Calculated properties

When CuO4Rh2 (I41/amd) is measured, the ordered moment is 0.56 μB (tetragonally distorted spinel, powder, for Cu, 4 K, neutron scattering). Within r²SCAN, CuO4Rh2 (I4_1/amd) is found to have a maximum on-site magnetic moment of 0.43 μB, a μ_0M_s of 0.15 T, an absolute spin polarisation at the Fermi level of 94 % and a magnetic energy difference ΔE = E_other − EFM (lowest-energy other order) of 11 meV per magnetic atom.